{"compound": "Mg-Au-Al compound MgAu₂Al", "space_group": "No. 123", "method": "LDA", "cell volume per atom [Å³/atom]": 16.2}
{"compound": "aluminum gallium telluride (AlGaTe₃)", "space_group": "No. 36", "method": "PET-OMat-S+D3(BJ) (machine-learned potential)", "remark": "without LO-TO splitting", "highest phonon wavenumber at q = 0 (without LO–TO splitting) [1/cm]": 288}
{"compound": "Ca3Al2GaSi2TaO14", "space_group": "C2", "method": "HSE06+BSE", "Eb (lowest direct exciton) [eV]": 1.453, "photon energy of the first optically allowed exciton resonance [eV]": 4.867, "589 nm refractive index with excitonic contributions included": 1.863}
{"compound": "Ga₄BP₅", "space_group": "No. 82", "method": "r²SCAN", "lowest zone-center optical phonon frequency (negative if imaginary) [1/cm]": 131.6, "Tr(κL)/3 at room temperature [W/mK]": 42.08, "in-plane (⊥ c) lattice thermal conductivity at room temperature [W/mK]": 42.30, "lattice thermal conductivity parallel to c (300 K) [W/mK]": 41.65, "average κL at room temperature (isotopically pure) [W/mK]": 43.99}
{"compound": "lutetium oxide (LuO₂)", "space_group": "No. 12", "method": "BEEF-vdW", "computed Eg (direct) [eV]": 3.650}
{"compound": "niobium tungsten molybdenum carbide (NbW₄MoC₆)", "space_group": "No. 187", "method": "r²SCAN", "N(E) within ~0.4 eV of EF [states/eV per atom]": 0.257}
{"compound": "W-Ru compound W₃Ru₅", "space_group": "No. 187", "method": "rev-vdW-DF2", "remark": "doubtful: it includes the strain energy of another functional's geometry", "formation energy [eV per atom]": 0.08}
{"compound": "Pt-Mg-In compound Pt₄Mg₃In₅", "space_group": "No. 215", "method": "WC", "remark": "doubtful", "N(E) within ~0.4 eV of EF [states/eV per atom]": 0.434}
{"compound": "GaAl3AsBi3", "space_group": "P3m1", "method": "SCAN+rVV10", "cell volume per atom [Å³/atom]": 29.4}
{"compound": "α-Zn2V2O7", "space_group": "C2/c", "system": "+1.5% shear strain between [010] and [100]", "method": "HSE", "computed Eg (direct) [eV]": 4.143}
{"compound": "Hf-Ta-V compound Hf₃TaV₂", "space_group": "No. 99", "method": "GGA-PBEsol", "cell volume per atom [Å³/atom]": 18.0}
{"compound": "Ti6Ru2Zn3Cd", "space_group": "I4mm", "method": "r²SCAN", "bulk modulus B0 [GPa]": 145}
{"compound": "nickel platinum telluride (NiPt₂Te₆)", "space_group": "No. 148", "method": "HSE", "remark": "doubtful: it includes the strain energy of another functional's geometry", "energy of mixing ΔE_mix (reference states: PtTe₂ and NiTe₂, both in space group P3̄m1) [meV per atom]": 5.866}
{"compound": "Sn₂GeSe₃", "space_group": "No. 156", "method": "SOGGA11", "remark": "doubtful: differences from other cells or methods may come from unequal k-meshes, smearings or other settings", "bulk modulus B0 [GPa]": 71}
{"compound": "WPt4Al3", "space_group": "P4/mmm", "method": "GGA-PBEsol", "N(E) within ~0.2 eV of EF [states/eV per atom]": 0.545, "Voigt–Reuss–Hill shear modulus [GPa]": 72.50, "E_VRH [GPa]": 196.9, "elastic modulus C11 [GPa]": 343.1, "elastic modulus C13 [GPa]": 208.3, "elastic modulus C33 [GPa]": 290.2}
{"compound": "C₂FNO", "space_group": "No. 2", "method": "rVV10", "formation energy [eV per atom]": -0.52}
{"compound": "GeO2", "space_group": "Pa-3", "expt.": "GeO2 (P42/mnm): electronic permittivity 4.1 (in the basal plane); GeO2 (hexagonal, P3121): size of the birefringence 0.04; GeO2 (quartz, P3121): refractive index 1.735", "method": "PBEsol+U", "orientationally averaged electronic relative permittivity εr,∞": 5.476, "orientationally averaged refractive index in the long-wavelength limit": 2.340, "double refraction (ne − no)": 0.000}
{"compound": "ordered PtS₁.₅Te₀.₅", "space_group": "No. 156", "system": "+3% equibiaxial strain in (0001), other strain components zero", "method": "optB88-vdW", "N(E) within ~0.2 eV of EF [states/eV per atom]": 0.239, "strain-induced change in total energy [meV per atom]": 23.19, "average in-plane stress (σxx + σyy)/2 (tensile > 0) [GPa]": 5.719}
{"compound": "barium titanium tin sulfide (Ba₂TiSnS₆)", "space_group": "No. 225", "method": "LDA", "N(E) within ~0.2 eV of EF [states/eV per atom]": 0.196}
{"compound": "iridium platinum oxide (IrPtO₄)", "space_group": "No. 65", "method": "LDA", "N(E) within ~0.4 eV of EF [states/eV per atom]": 0.544}
{"compound": "cesium rubidium lead chloride (CsRbPb₂Cl₆)", "space_group": "No. 31", "method": "HSE", "computed energy gap [eV]": 4.19}
{"compound": "Mo₂SSeTe₂", "space_group": "No. 156", "method": "rVV10", "lowest zone-center optical phonon frequency (negative if imaginary) [1/cm]": 24.96}
{"compound": "barium palladium nickel silicide (BaPdNiSi)", "space_group": "No. 160", "method": "r²SCAN", "formation energy [eV per atom]": -0.55}
{"compound": "hexagonal ZnTe", "space_group": "No. 186", "system": "biaxially strained by -1.2% in the (101̄0) plane", "expt.": "unstrained ZnTe (P63mc): a = 4.27, c = 6.99 Å (diffraction); unstrained ZnTe (cubic, F-43m): density 5.636 g/cm³ (single crystal, 298 K)", "method": "r²SCAN", "c-axis length [angstrom]": 7.015, "ρ [g/cm^3]": 5.691, "average nearest-neighbor distance [angstrom]": 2.632, "smallest first-neighbour distance of zinc [angstrom]": 2.632, "maximum distance from Zn to its first-shell neighbors [angstrom]": 2.643, "(101̄0) out-of-plane strain [%]": 0.897}